Computed values

crystal  case  functional  result  measured
SnHf2C MAX phase  -  PET-OMat-S (machine-learned potential)  formation energy from the elements -0.81 eV per atom  -
β′-RuTa  [001] axis strained uniaxially by -1.5%  SG4  atomic volume 15.5 Å^3/atom  unstrained RuTa (P4/mmm): volume 15.96 Å³/atom (diffraction)